LaSbRu2O6 in R3
functional: MACE-MPA-0 (machine-learned potential)
shear modulus (Hill average): 34.96 GPa
Young's modulus (Hill average): 96.54 GPa
elastic constant C11: 224.0 GPa
elastic constant C12: 168.0 GPa
elastic constant C13: 102.9 GPa
elastic constant C33: 128.2 GPa

ScGaAl2N4 in No. 156
functional: PET-MAD-S 1.6 (machine-learned potential)
shear modulus (Hill average): 78.65 GPa
Young's modulus (Hill average): 206.1 GPa
elastic constant C11: 318.3 GPa
elastic constant C12: 117.3 GPa
elastic constant C13: 111.6 GPa
elastic constant C33: 309.8 GPa

Ba2PbSnO6 in No. 123
functional: SevenNet-0 (machine-learned potential)
shear modulus (Hill average): 69.21 GPa
Young's modulus (Hill average): 172.3 GPa
elastic constant C11: 219.7 GPa
elastic constant C12: 59.65 GPa
elastic constant C13: 59.55 GPa
elastic constant C33: 215.5 GPa

normal spinel dimagnesium titanate in No. 227
functional: PET-OMat-S (machine-learned potential)
shear modulus (Hill average): 71.72 GPa
Young's modulus (Hill average): 185.3 GPa
elastic constant C11: 227.1 GPa
elastic constant C12: 109.2 GPa
elastic constant C44: 81.77 GPa
Poisson's ratio (Hill average): 0.292

Sn2Ge5Si5 in No. 156
functional: MACE-MPA-0 (machine-learned potential)
shear modulus (Hill average): 32.26 GPa
Young's modulus (Hill average): 83.83 GPa
elastic constant C11: 114.2 GPa
elastic constant C12: 47.27 GPa
elastic constant C13: 42.92 GPa
elastic constant C33: 133.1 GPa

FeCo7 in No. 25
functional: EAM (force field)
shear modulus (Hill average): 60.45 GPa
Young's modulus (Hill average): 163.2 GPa
Poisson's ratio (Hill average): 0.350
longitudinal speed of sound in a polycrystal: 5.481 km/s
transverse speed of sound in a polycrystal: 2.634 km/s
elastic Debye temperature: 394.6 K

Al3PAs2 in No. 44
functional: PET-OMAD-S (machine-learned potential)
shear modulus (Hill average): 37.41 GPa
Young's modulus (Hill average): 95.68 GPa
Poisson's ratio (Hill average): 0.279
Vickers hardness (empirical estimate): 5.649 GPa
longitudinal speed of sound in a polycrystal: 6.090 km/s
transverse speed of sound in a polycrystal: 3.373 km/s

Ge2Si in No. 156
functional: PET-OMat-S (machine-learned potential)
shear modulus (Hill average): 49.60 GPa
Young's modulus (Hill average): 119.2 GPa
elastic constant C11: 140.7 GPa
elastic constant C12: 34.49 GPa
elastic constant C13: 25.47 GPa
elastic constant C33: 147.4 GPa

NiZrF6 in No. 225
functional: MACE-MPA-0 (machine-learned potential)
shear modulus (Hill average): 38.57 GPa
Young's modulus (Hill average): 100.3 GPa
elastic constant C11: 194.5 GPa
elastic constant C12: 28.58 GPa
elastic constant C44: 21.79 GPa
Poisson's ratio (Hill average): 0.301

TiS2 in P-3m1, on the lattice of SnS2
functional: optB88-vdW
shear modulus (Hill average): 16.93 GPa
Young's modulus (Hill average): 35.46 GPa
elastic constant C11: 69.21 GPa
elastic constant C12: 2.95 GPa
elastic constant C13: -0.59 GPa
elastic constant C33: 12.32 GPa

Hf2SiN4 in No. 9
functional: MACE-MPA-0 (machine-learned potential)
shear modulus (Hill average): 77.92 GPa
Young's modulus (Hill average): 199.1 GPa
Poisson's ratio (Hill average): 0.278
longitudinal speed of sound in a polycrystal: 5.316 km/s
transverse speed of sound in a polycrystal: 2.950 km/s
elastic Debye temperature: 431.1 K

AuCdSn2 in No. 164
functional: PET-OMat-S (machine-learned potential)
shear modulus (Hill average): 10.36 GPa
Young's modulus (Hill average): 28.67 GPa
elastic constant C11: 57.70 GPa
elastic constant C12: 36.33 GPa
elastic constant C13: 26.95 GPa
elastic constant C33: 72.46 GPa

PbO (plumbous oxide) in No. 129
functional: rVV10
shear modulus (Hill average): 12.48 GPa
Young's modulus (Hill average): 33.17 GPa
elastic constant C11: 66.54 GPa
elastic constant C12: 64.89 GPa
elastic constant C13: 19.39 GPa

antifluorite dimagnesium germanide
functional: PBEsol
shear modulus (Hill average): 44.28 GPa
Young's modulus (Hill average): 103.9 GPa
elastic constant C11: 113.0 GPa
elastic constant C12: 23.03 GPa
elastic constant C44: 43.83 GPa
Poisson's ratio (Hill average): 0.173
expt.: shear modulus = 46.9 GPa (single crystal, isotropic average of measured single-crystal elastic constants), C11 = 118 GPa (single crystal, 298 K, adiabatic), C12 = 23 GPa (sound velocities), C44 = 46.5 GPa

Ag2HgSiTe4 in No. 121
functional: SevenNet-0 (machine-learned potential)
shear modulus (Hill average): 8.26 GPa
Young's modulus (Hill average): 23.11 GPa
elastic constant C11: 44.34 GPa
elastic constant C12: 32.64 GPa
elastic constant C13: 35.43 GPa
elastic constant C33: 47.09 GPa

zinc-blende cadmium(II) telluride
functional: r2SCAN
shear modulus (Hill average): 14.43 GPa
Young's modulus (Hill average): 38.74 GPa
elastic constant C11: 52.48 GPa
elastic constant C12: 35.29 GPa
elastic constant C44: 20.40 GPa
expt.: shear modulus = 14.2 GPa, Young's modulus = 36.5 GPa (polycrystal, 298 K, hot-pressed), C11 = 53.5 GPa (cubic), C12 = 36.5 GPa (cubic, single crystal, 300 K, ultrasonic or resonance frequency), C44 = 20 GPa (single crystal)

Fe7Co in No. 187
functional: MEAM (force field)
shear modulus (Hill average): 51.73 GPa
Young's modulus (Hill average): 141.7 GPa
elastic constant C11: 246.6 GPa
elastic constant C12: 159.0 GPa
elastic constant C13: 129.3 GPa
elastic constant C33: 302.4 GPa

InGaAl2Sb4 in Pm
functional: PET-MAD-S 1.6 (machine-learned potential)
shear modulus (Hill average): 25.69 GPa
Young's modulus (Hill average): 65.38 GPa

B3 magnesium monosulfide
functional: PBE
shear modulus (Hill average): 18.71 GPa
Young's modulus (Hill average): 50.41 GPa
elastic constant C11: 68.75 GPa
elastic constant C12: 48.11 GPa
elastic constant C44: 27.85 GPa

LiSbS3 in No. 161
functional: PET-MAD-S 1.6 (machine-learned potential)
shear modulus (Hill average): 27.18 GPa
Young's modulus (Hill average): 69.18 GPa
elastic constant C11: 81.02 GPa
elastic constant C12: 27.97 GPa
elastic constant C13: 36.71 GPa
elastic constant C33: 95.09 GPa

HgZnS2 in No. 186
functional: Stillinger-Weber (force field)
shear modulus (Hill average): 28.23 GPa
Young's modulus (Hill average): 76.41 GPa
elastic constant C11: 130.2 GPa
elastic constant C12: 67.41 GPa
elastic constant C13: 63.87 GPa
elastic constant C33: 130.0 GPa

Co2P in Fm-3m
functional: PET-OMat-S (machine-learned potential)
shear modulus (Hill average): 111.9 GPa
Young's modulus (Hill average): 287.0 GPa
elastic constant C11: 437.7 GPa
elastic constant C12: 110.5 GPa
elastic constant C44: 86.44 GPa
Poisson's ratio (Hill average): 0.282

1T-HfSe2 in P-3m1
functional: PET-MAD-S 1.6+D3(BJ) (machine-learned potential)
shear modulus (Hill average): 27.80 GPa
Young's modulus (Hill average): 67.90 GPa
elastic constant C11: 116.7 GPa
elastic constant C12: 22.65 GPa
elastic constant C13: 11.10 GPa
elastic constant C33: 62.22 GPa

Cs2S (caesium sulphide) in No. 194
functional: PET-MAD-S 1.6 (machine-learned potential)
shear modulus (Hill average): 7.53 GPa
Young's modulus (Hill average): 19.90 GPa
elastic constant C11: 34.30 GPa
elastic constant C12: 25.99 GPa
elastic constant C13: 8.34 GPa
elastic constant C33: 24.25 GPa